DFT results

Q: What does PBEsol give for YGaN2 (space group P-4m2)?
A: The lowest zone-center optical phonon frequency (negative if imaginary) is 161.3 cm^-1, the average ε∞ is 7.203 and the static refractive index n(0) averaged over directions is 2.684.

Task: estimate the PET-MAD-S 1.6 (machine-learned potential) result for Ti7Nb (space group Im-3m).
Answer: lowest zone-center optical phonon frequency (negative if imaginary) -138.7 cm^-1

Q: What does rev-vdW-DF2 give for Co4B3 (space group C2/c) (at 10 GPa)?
A: The spin polarization near EF is -3.58 % and the maximum local spin moment is 0.047 Bohr magnetons.

Q: What does LDA give for a free-standing 2D crystal of MnPTe3?
A: The magnetization M is 0.31 Bohr magnetons per atom.

Q: What does PET-OMAD-S (machine-learned potential) give for Ta2NS (space group Amm2) (-1.2% uniaxial strain along [010])?
A: The volume per atom is 13.7 Å3/atom.

Task: estimate the PBEsol result for Sr2ZrTiO6 (space group I4/m) (at 3 GPa).
Answer: lattice constant a 5.581 Å, c 8.051 Å, density 5.433 g/cc, mean nearest-neighbour distance 2.087 Å, shortest Sr–neighbor distance in the first coordination shell 2.571 Å and d_max from Sr to its first coordination shell 3.093 Å

Q: What does PBE give for YSi2NbO8 (space group I-4) (-3.6% biaxial strain in the (001) plane, other dimensions held)?
A: The total energy per atom referenced to zero strain is 50.72 meV atom⁻¹ and the average in-plane normal stress (+ tensile, − compressive) is -23.50 GPa.

Q: What does PBEsol give for TaWC2 (space group P3m1)?
A: The electronic DOS g(EF) is 0.591 states/eV per atom and the average electron speed at the Fermi level is 3.693 10⁵ m/s.

Task: estimate the PBE result for CrPtO2 (space group C2/m) (+2% biaxial strain in the (010) plane).
Answer: magnetization M 0.00 Bohr magnetons per atom

Task: estimate the PBE result for CoO (space group P42/mmc).
Answer: magnetization M 0.21 Bohr magnetons per atom

Q: What does PBEsol give for Ac3Si (space group P63/mmc)?
A: The DOS within ~0.2 eV of EF is 1.021 states/eV per atom.

Task: estimate the GLLB-SC result for AlB3N4 (space group Pm) (-1% uniaxial strain along [100]).
Answer: electron effective mass m* 0.68 m₀

Q: What does PBEsol give for Fe6GaSn (space group P-6m2) (spins ferromagnetic)?
A: The DOS within ~0.2 eV of EF is 0.556 states/eV per atom, the spin polarization near EF is -25.45 % and the maximum local spin moment is 2.164 Bohr magnetons.

Q: What does optB88-vdW give for YAgO2 (space group P63/mmc) (+1.2% biaxial strain in the (0001) plane)?
A: The total energy per atom referenced to zero strain is 2.627 meV atom⁻¹ and the average in-plane normal stress (+ tensile, − compressive) is 2.108 GPa.

Q: What does GW (G₀W₀@LDA) give for cubic NaTaO3 (space group Pm-3m)?
A: The theoretical band gap is 3.83 eV.
Measurements on NaTaO3 (orthorhombic perovskite, Pnma) find a band gap of 4.0 eV.

Task: estimate the PBEsol result for wurtz-stannite Li2CdSnS4 (+1.2% biaxial strain in the (001) plane).
Answer: reciprocal of the direction-averaged inverse hole effective mass 0.585 m₀, total energy per atom referenced to zero strain 1.443 meV atom⁻¹ and average in-plane normal stress (+ tensile, − compressive) 0.850 GPa

Task: estimate the PBE result for ScGaN2 (space group R-3m).
Answer: average ε∞ 8.843

Q: What does PBEsol give for PbBi2TiO6 (space group R3) (+2% biaxial strain in the (0001) plane, other dimensions held)?
A: The mean nearest-neighbour distance is 2.111 Å, the shortest O–neighbor distance in the first coordination shell is 1.897 Å and the d_max from O to its first coordination shell is 2.676 Å.

Task: estimate the LDA result for CuP2 (space group P21/c) (+2.25% shear strain between [010] and [001]) (remark: doubtful).
Answer: electron effective mass m* 0.36 m₀

Q: What does TPSS give for Sn2Ge2SeTe3 (space group Cm) (remark: doubtful: the gap is so narrow that the bands may be inverted)?
A: The electron effective mass m* is 0.28 m₀.

Task: estimate the PBE result for TaNb2P3 (space group Amm2).
Answer: density 7.950 g/cc, mean nearest-neighbour distance 2.544 Å, lattice constant a 3.339 Å, unit cell dimension b 3.326 Å, c 17.30 Å and average of the 6 shortest interatomic distances from the P site 2.545 Å

Q: What does PBE give for half-Heusler TiNiSn (space group F-43m) (+1.5% biaxial strain in the (001) plane)?
A: The volume per atom is 17.9 Å3/atom.
Measurements on unstrained TiNiSn (F-43m) find a volume of 17.47 Å³/atom (diffraction).

Q: What does SevenNet-0 (machine-learned potential) give for InGa3AlAs5 (space group Imm2)?
A: The θD^el is 255.4 K.

Q: What does PBE give for BaAg2ZrTe4 (space group Cmm2) (-0.5% uniaxial strain along [010])?
A: The lattice constant a is 8.803 Å, the unit cell dimension b is 10.55 Å, the c is 6.097 Å, the density is 5.598 g/cc, the mean nearest-neighbour distance is 2.841 Å and the shortest Ba–neighbor distance in the first coordination shell is 3.298 Å.

Task: estimate the SevenNet-l3i5 (machine-learned potential) result for Tl3B2Ta2NbO12 (space group Amm2) (remark: without LO-TO splitting).
Answer: highest optical phonon frequency at Γ 1217 cm^-1

Task: estimate the LDA result for low quartz (SiO2) (+0.5% biaxial strain in the (0001) plane) (remark: doubtful).
Answer: reciprocal of the direction-averaged inverse hole effective mass 3.110 m₀

Q: What does PBEsol give for RuW7 (space group Im-3m) (+1.6% uniaxial strain along [111])?
A: The volume per atom is 15.6 Å3/atom.

Task: estimate the r2SCAN+rVV10 result for defect chalcopyrite HgGa2Se4.
Answer: enthalpy of formation -0.59 eV atom⁻¹

Q: What does r2SCAN give for SrCaHf2O6 (space group I-42m) (-1.2% biaxial strain in the (001) plane)?
A: The strain perpendicular to the (001) plane is 0.598 %.

Task: estimate the MS2 result for Nb (space group Im-3m).
Answer: DOS within ~0.2 eV of EF 1.524 states/eV per atom, average electron speed at the Fermi level 5.551 10⁵ m/s, Voigt–Reuss–Hill shear modulus 22.55 GPa, modulus of elasticity (Hill average) 64.99 GPa, elastic stiffness constant C11 252.8 GPa and elastic stiffness constant C12 147.8 GPa
Experiment gives Nb (Im-3m) a shear modulus of 37.2 GPa (293 K), a Young's modulus of 105 GPa (bcc), a C11 of 246 GPa (single crystal, 298 K, adiabatic) and a C12 of 134 GPa (single crystal, 298 K, adiabatic).

Q: What does rev-vdW-DF2 give for HgSn2ZnO4 (space group P4mm)?
A: The volume per atom is 16.0 Å3/atom.

Task: estimate the PBEsol result for 51R-SiC (+0.75% uniaxial strain along [0001]).
Answer: theoretical band gap 1.85 eV
Measurements on unstrained SiC (hexagonal, P63mc) find a band gap of 3.26 eV.